First-principles data

When CoNi3Si8 [Pmmm] is calculated with PBE, the V/N is 13.2 Å³/atom.
We ran MACE-MPA-0 (machine-learned potential) on LiNbO3-type ZnGeO3 [R3c] and found that its V/N is 9.9 Å³/atom.
We ran PET-OMat-S (machine-learned potential) on Ag3Co3Sn2 [Pmm2] ((100) plane strained biaxially by -1%) and found that its V/N is 16.2 Å³/atom.
We ran LDA on GeSi4C5 [R3m] and found that its V/N is 10.5 Å³/atom.
When Co2OS [P-6m2] (at 2.5 gigapascals) is calculated with PBE, the V/N is 10.3 Å³/atom.
When C2Cr4SiZn [P-6m2] is calculated with PBEsol, the V/N is 10.5 Å³/atom.
When rock salt FK (+1.5% axial strain in the [111] direction) is calculated with PBE+D3(BJ), the V/N is 19.2 Å³/atom. Experimentally, unstrained FK (Fm-3m) has a volume of 19.11 Å³/atom (diffraction).
We ran PBEsol on SrCoPO2 [P4/mmm] and found that its V/N is 13.7 Å³/atom.
When HoLaCo10 [Imm2] is calculated with PBE, the V/N is 14.1 Å³/atom.
When C15 Cu2Mg (at 15 gigapascals) is calculated with SevenNet-l3i5 (machine-learned potential), the V/N is 12.7 Å³/atom. As measured, Cu2Mg (Fd-3m) at ambient pressure has a volume of 14.42 Å³/atom (diffraction).
We ran PET-OMat-S (machine-learned potential) on rock-salt SrS [Fm-3m] (at 1.5 GPa) and found that its V/N is 27.1 Å³/atom. As measured, SrS (Fm-3m) at ambient pressure has a volume of 27.26 Å³/atom (diffraction).
When C2SiTi [R3m] is calculated with MACE-MPA-0 (machine-learned potential), the V/N is 11.8 Å³/atom.
We ran MACE-MPA-0 (machine-learned potential) on CoNiRuSi6 [P3m1] and found that its V/N is 13.8 Å³/atom.
When gray antimony (Sb) is calculated with r2SCAN, the V/N is 31.5 Å³/atom. As measured, it has a volume of 30.21 Å³/atom (299 K, diffraction).
When CCeMo2Si2 [P4/mmm] ((110) plane strained biaxially by +0.5%) is calculated with MACE-MPA-0 (machine-learned potential), the V/N is 16.3 Å³/atom.
When C3Sn [Imm2] is calculated with PBEsol, the V/N is 10.5 Å³/atom.
We ran r2SCAN+rVV10 on 1T-S2Ti ((0001) plane strained biaxially by -1%) and found that its V/N is 18.9 Å³/atom. In experiments on unstrained S2Ti (P-3m1), the volume is 18.96 Å³/atom (diffraction).
We ran rev-vdW-DF2 on AsGe2SbTe5 [P3m1] ((0001) plane strained biaxially by -0.75%) and found that its V/N is 28.6 Å³/atom.
When MoNbS2Se2 [P-6m2] is calculated with PBE+D3(BJ), the V/N is 19.1 Å³/atom.
We ran r2SCAN on HfNbO8Ta2 [Imm2] and found that its V/N is 12.0 Å³/atom.
We ran CHGNet 0.3.0 (machine-learned potential) on CN3Ti4 [R-3m] ((0001) plane strained biaxially by -1.5%) and found that its V/N is 9.6 Å³/atom.
When wurtzite InSb is calculated with LDA, the V/N is 33.5 Å³/atom. In the lab, InSb (F-43m) shows a volume of 34.12 Å³/atom (diffraction).
We ran PBEsol on BiNbO4 [Cmmm] (at 4 GPa) and found that its V/N is 13.6 Å³/atom. In experiments on BiNbO4 (P-1) at ambient pressure, the volume is 13.55 Å³/atom (diffraction).
When BaBiCdF [P4/nmm] is calculated with r2SCAN, the V/N is 27.0 Å³/atom.
When GeN2OSi [Cm] ((001) plane strained biaxially by -2.25%) is calculated with PBE, the V/N is 12.6 Å³/atom.
When BiCuOSe [P4/nmm] is calculated with PBE, the V/N is 17.8 Å³/atom.
When N2OTaTi [Fmmm] is calculated with PBEsol, the V/N is 11.3 Å³/atom.
When HfSiC2 [R3m] is calculated with PBE, the V/N is 13.4 Å³/atom.
When AsNb2O10Ta [Pm] (at 4 gigapascals) is calculated with PET-MAD-S 1.6 (machine-learned potential), the V/N is 13.0 Å³/atom.
When Fe2O5Sb [I41/amd] is calculated with PBEsol, the V/N is 13.4 Å³/atom.
When MoS8W3 [Imm2] is calculated with r2SCAN+rVV10, the V/N is 18.1 Å³/atom.
We ran r2SCAN on Mn3NPd antiperovskite (remark: not the ground state) and found that its V/N is 12.8 Å³/atom. In the lab, Mn3NPd (Pm-3m) shows a volume of 12.60 Å³/atom (diffraction).